- Cu4O3 in I41/amd: PBEsol (remark: doubtful) volume 11.7 Å³/atom; vs expt.: volume = 12.09 Å³/atom (diffraction)